* rhombohedral HfSiC₂ (#160), under uniaxial strain of +1% in the [0001] direction: r²SCAN energy relative to the unstrained cell 1.365 meV/atom, uniaxial stress, positive in tension 3.387 GPa
* cubic boron nitride (#216), -4.5% equibiaxial strain in (001): GGA-PBEsol volume 5 Å³ per atom [experiment: unstrained BN (F-43m): volume 5.91 Å³/atom (diffraction)]